According to r2SCAN shifted to the HSE06 gap, Rb2Hf3OF12 in R-3m has a refractive index at 589 nm (across c) of 1.57 and a refractive index at 589 nm (along c) of 1.58. Experiment gives MoSe2 (1H monolayer, P63/mmc) an electron mass of 0.8 m_e (monolayer, temperature dependence of Shubnikov-de Haas oscillation amplitude). At the r2SCAN+rVV10 level, molybdenum diselenide in P-6m2 shows an electron mass (in the ab plane) of 0.68 m_e and an electron mass (along c) of 0.69 m_e. At the r2SCAN+rVV10 level, NiIn2SnTe in P4/mmm shows a band centre from the Fermi level (filled shells, Te 5p) of -2.00 eV. According to DFT-r2SCAN, Li3NpSe4 in P2/c has a calculated band gap of 0.59 eV. According to DFT-r2SCAN, BaEu2PtO5 in P-4b2 has an absorption of a small sphere in water (400 to 700 nm) of 2.7 μm²/μm³ and an absorption of a small sphere in water (700 to 1350 nm) of 5.4 μm²/μm³. At the r2SCAN + spin-orbit coupling level, K2Sb2(SO4)F6 in P21/c shows a valence spin splitting of 0.00 meV, a valence spin splitting coefficient α of 0.00 eV Å, a conduction spin splitting of 0.00 meV and a conduction spin splitting coefficient α of 0.00 eV Å. At the r2SCAN+rVV10 level, Sr4Ge2Bi5 in P2/m shows a field gradient Vzz (Ge) of -9.30 ×10²¹ V/m², a field gradient's asymmetry (Ge) of 0.26, a quadrupole coupling size (Ge) of 44.1 MHz and a highest NQR line (Ge) of 7.31 MHz. According to DFT-r2SCAN, CaPdAl in Imma has a states at the Fermi level per eV per atom of its element (Ca 3d) of 0.32, a states at the Fermi level per eV per atom of its element (Pd 4d) of 0.18 and a states at the Fermi level per eV per atom of its element (Al 3p) of 0.51. According to r2SCAN+rVV10, BaSrMnS3 in Cmcm has an energy above hull of 59 meV/atom, a cohesive energy of 4.80 eV/atom and a density of 3.90 g/cm³. At the r2SCAN + spin-orbit coupling level, silicon dioxide in I4/mmm shows a valence spin splitting of 0.00 meV, a valence spin splitting coefficient α of 0.00 eV Å, a conduction spin splitting of 0.00 meV and a conduction spin splitting coefficient α of 0.00 eV Å. At the r2SCAN+rVV10 level, the 119Sn Mössbauer spectrum of RbSnClF2 in Cm shows an isomer shift against CaSnO3 or SnO2 (Sn) of 3.44 mm/s, a quadrupole splitting (Sn) of 1.84 mm/s, a field gradient Vzz (Sn) of -21.8 ×10²¹ V/m² and a field gradient's asymmetry (Sn) of 0.30. At the r2SCAN shifted to the HSE06 gap level, YP3O9 in C2221 shows an onset of direct absorption at 1 per μm of 8.05 eV, a calculated onset above band gap of 0.44 eV, an onset of direct absorption at 10 per μm of 8.56 eV, a direct absorption at 589 nm of 0.00 per μm and an efficiency of an ideal solar cell 0.5 μm thick by direct absorption of 0.0 %. According to DFT-r2SCAN, Ba2Cu6GaSi in R-3m has an electrons per atom (filled shells, Ba 5p) of 6.0, a band centre from the Fermi level (filled shells, Ba 5p) of -13.76 eV, an electrons per atom (filled shells, Cu 3d) of 9.8, a band centre from the Fermi level (filled shells, Cu 3d) of -3.13 eV, an electrons per atom (filled shells, Ga 4s) of 1.5 and a band centre from the Fermi level (filled shells, Ga 4s) of -6.60 eV. According to r2SCAN shifted to the HSE06 gap, Cu2CdO4 in I41/amd has a calculated onset above band gap of 0.35 eV, an onset of direct absorption at 10 per μm of 2.89 eV, a direct absorption at 589 nm of 0.00 per μm and an efficiency of an ideal solar cell 0.5 μm thick by direct absorption of 6.8 %. According to DFT-r2SCAN, Sc4MoSi3 in I4/mcm has an absorption of a small sphere in water (400 to 700 nm) of 14 μm²/μm³ and an absorption of a small sphere in water (700 to 1350 nm) of 6.6 μm²/μm³. At the DFT-r2SCAN level, YAgGe in P-62m shows a mean Bader charge (Y) of 1.68 e, a mean Bader charge (Ag) of -0.47 e and a mean Bader charge (Ge) of -1.21 e.